Calculated properties

Formula  Theory  Remark  Result  observed
tetragonal MoGe$_{2}$  r2SCAN meta-GGA  -  volume 15 Å³/atom  MoGe2 (Pnma): volume 15.65 Å³/atom (diffraction)
Ag(001) bonded to ZrO$_{2}$(210) (polar orthorhombic hafnia structure)  r²SCAN+rVV10  this method failed a lab check: a work of adhesion's change between two substrates  work of separation 0.860 J/m²; work of adhesion (at most twice the metal's surface energy) 0.860 J/m²; contact angle 110 degrees  Ag on ZrO2: work of adhesion 0.43 J/m² (liquid metal)